Simulation summary

tetragonal MoGeSi (I4mm) by WC (remark: doubtful: it includes the strain energy of another functional's geometry) -> formation energy -0.37 eV/atom
orthorhombic PdSn4 (Ccce) by r²SCAN -> formation energy -0.17 eV/atom; vs experiment: formation enthalpy = -135 kJ/mol
BiSbSeTe2 (C2/m) by PET-OMAD-S+D3(BJ) (machine-learned potential) -> formation energy -0.24 eV/atom
rhombohedral GaAlNP (R3m) by GGA-PBE -> formation energy -0.38 eV/atom
monoclinic Na4TiSnO6 (C2) by PW91 (remark: doubtful: it includes the strain energy of another functional's geometry) -> formation energy -2.12 eV/atom
monoclinic ordered In0.5Ga0.375Al0.125N (Pm) by PET-MAD-S 1.6+D3(BJ) (machine-learned potential) -> formation energy -0.49 eV/atom
hexagonal LaY (P6_3/mmc) by GGA-PBEsol (remark: doubtful: it includes the strain energy of another functional's geometry) -> formation energy 0.04 eV/atom
zinc-blende GaSb by rev-vdW-DF2 -> formation energy -0.13 eV/atom; vs experiment: formation enthalpy = -44 kJ/mol (zincblende, 298 K)
tetragonal ordered Ba0.5Sr0.5HfO3 (I-42m) by GGA-PBEsol (remark: doubtful: it includes the strain energy of another functional's geometry) -> formation energy -3.40 eV/atom
orthorhombic Sn3SbAs2 (Immm) by PET-OMAD-S (machine-learned potential) -> formation energy -0.06 eV/atom
monoclinic InGaS3 (Cm) by r2SCAN+D3(BJ) (remark: doubtful: it includes the strain energy of another functional's geometry) -> formation energy -0.76 eV/atom
L12 TiPd3 by GGA-PBE (remark: doubtful: it includes the strain energy of another functional's geometry) -> formation energy -0.62 eV/atom; vs experiment: TiPd3 (P63/mmc): formation enthalpy = -0.674 eV per atom
rhombohedral ordered Hf0.5Ti0.5H2 (R-3m) by PET-MAD-S 1.6 (machine-learned potential) -> formation energy -0.51 eV/atom
orthorhombic GeSe2 (Ibam) by r2SCAN+D3(BJ) (remark: doubtful: it includes the strain energy of another functional's geometry) -> formation energy -0.26 eV/atom; vs experiment: GeSe2 (phase not stated): formation enthalpy = -90 kJ/mol (298 K)
orthorhombic BaTe2O6 (Cmcm) by GGA-PBEsol -> formation energy -1.60 eV/atom
monoclinic ScGaAl2P4 (Pm) by rSCAN (remark: doubtful: it includes the strain energy of another functional's geometry) -> formation energy -0.77 eV/atom
orthorhombic TiCrTa2O8 (Imm2) by r2SCAN+rVV10 -> formation energy -3.04 eV/atom
tetragonal CrFeAs (P4/nmm) by MACE-MPA-0 (machine-learned potential) -> formation energy -0.06 eV/atom
PtPdNi2Si4 (Pm) by GGA-PBE (remark: doubtful: it includes the strain energy of another functional's geometry) -> formation energy -0.54 eV/atom
monoclinic WHfMo2S5Se3 (Pm) by SevenNet-l3i5 (machine-learned potential) (remark: doubtful: it includes the strain energy of another functional's geometry) -> formation energy -0.85 eV/atom
orthorhombic TiTaSi4 (F222) by GGA-PBEsol -> formation energy -0.63 eV/atom
baddeleyite-type HfO2 by r²SCAN -> formation energy -3.80 eV/atom; vs experiment: formation enthalpy = -1144.7 kJ/mol (monoclinic, 298 K)
orthorhombic ordered WSe1.5Te0.5 (Pmn2_1) by rev-vdW-DF2 -> formation energy -0.41 eV/atom
tetragonal Ta2VC3 (I4/mmm) by GGA-PBEsol -> formation energy -0.59 eV/atom
zircon-type YAsO4 by MACE-MPA-0+D3(BJ) (machine-learned potential) -> formation energy -2.60 eV/atom
monoclinic ordered YGa1.5Al1.5N4 (Pm) by GGA-PBEsol -> formation energy -1.06 eV/atom
monoclinic NbSnS2Se2 (Pm) by PBE+D3(BJ) -> formation energy -0.66 eV/atom
monoclinic ordered Hf1.5Zr0.5SnO (C2) by GGA-PBEsol -> formation energy -1.42 eV/atom
trigonal MgZn2S2Se (P3m1) by GGA-PBE -> formation energy -0.92 eV/atom
ellisite (Tl3AsS3) by PW91 (remark: doubtful: it includes the strain energy of another functional's geometry) -> formation energy -0.31 eV/atom
tetragonal CrFe4B2Si (I4/mcm) by GGA-PBEsol -> formation energy -0.39 eV/atom
CsMgBr3 (P63/mmc) by GGA-PBEsol -> formation energy -1.81 eV/atom